First-principles data

According to DFT (PBE), sapphire (Al$_{2}$O$_{3}$) (-3.6% biaxial strain in the (0001) plane, other dimensions held) has an electron effective mass m* of 0.41 m0. At the PW91 level, As1 Fe1 S1 Y1 in P4/nmm, No. 129 (spins alternating (100) planes) shows a D(E) averaged from about 0.4 eV below to about 0.4 eV above E$_{F}$ of 0.689 states/eV per atom and a largest on-site spin moment of 1.652 μB. According to MEAM (force field), Pd (at 6 GPa) has an atomic volume of 14.3 Å³/atom. When Pd (Fm-3m) at ambient pressure is measured, the volume is 14.71 Å³/atom (diffraction). At the PET-OMat-S (machine-learned potential) level, ordered Ti$_{0.5}$Hf$_{0.5}$CoSi in P2$_{1}$/m, No. 11 (remark: without LO-TO splitting) shows an ω$_{max}$(Γ) of 418 cm-1. According to PET-OMAD-S (machine-learned potential), ordered Sn$_{0.125}$Ge$_{0.875}$ in P$\bar{4}$3m, No. 215 (on the lattice of SnSi7) has a Hill-averaged shear modulus G$_{H}$ of 32.61 GPa, a Hill-averaged Young's modulus of 88.32 GPa, a C$_{11}$ of 130.2 GPa, a C$_{12}$ of 86.17 GPa, a C$_{44}$ of 42.44 GPa and a ν$_{H}$ of 0.354. At the r2SCAN meta-GGA level, Nb2 O5 in Pbam, No. 55 (remark: without LO-TO splitting) shows an ω$_{max}$(Γ) of 991 cm-1. In the lab, Nb2 O5 (H, P2/m) shows a highest zone-centre phonon of 995 cm⁻¹ (298 K). According to DFT (PBEsol), C1 K1 in I4$_{1}$/acd, No. 142 has a C$_{33}$ of 37.45 GPa, a C$_{44}$ of 6.73 GPa, a ν$_{H}$ of 0.318, a longitudinal acoustic velocity (polycrystalline average) of 4.417 km s⁻¹, a polycrystalline shear wave velocity of 2.283 km s⁻¹ and a Θ$_{D}$ (elastic) of 258.0 K. At the DFT (PBEsol) level, ordered Ga$_{0.2}$Al$_{0.8}$As$_{0.8}$Sb$_{0.2}$ in R3m, No. 160 shows a ΔE$_{f}$ of -0.35 eV atom⁻¹. At the PET-OMat-S (machine-learned potential) level, CsCl-type IrAl shows an atomic volume of 13.7 Å³/atom. According to RPBE, ordered Sn$_{0.25}$Ge$_{0.75}$ in P$\bar{3}$m1, No. 164 (-1.6% biaxial strain in the (0001) plane) has a strain energy per atom of 5.608 meV atom⁻¹ and a mean in-plane stress (negative in compression) of -1.994 GPa. At the DFT (PBEsol) level, Ge2 N2 O1 in Cmc2$_{1}$, No. 36 (-1.2% biaxial strain in the (100) plane) shows an electron effective mass m* of 0.32 m0. At the PBE+U level, Gd2 Rh1 Si3 in P6$_{3}$/mmc, No. 194 shows a ΔE$_{f}$ of -0.90 eV atom⁻¹. At the MACE-MPA-0 (machine-learned potential) level, N8 Nb4 Ta3 Zr1 in P3m1, No. 156 (at 6 GPa) shows an atomic volume of 10.8 Å³/atom. At the r2SCAN+D3(BJ) level, PtSeS in P3m1 (+3% biaxial strain in the (0001) plane, other dimensions held) shows an average distance from each atom to its closest neighbor of 2.476 angstrom, a minimum first-shell distance around S of 2.439 angstrom and a maximum distance from S to its first-shell neighbors of 2.450 angstrom. At the HSE06@PBE level, a two-dimensional (2D) nanosheet of ordered GeS$_{0.25}$Se$_{0.25}$Te$_{0.5}$ (+0.8% biaxial strain in its plane) shows a computed band gap of 1.21 eV. At the r2SCAN meta-GGA level, Cu4 Na2 S3 in C2/m, No. 12 (-2.4% biaxial strain in the (010) plane) shows a strain energy per atom of 6.045 meV atom⁻¹ and a mean in-plane stress (negative in compression) of -2.604 GPa.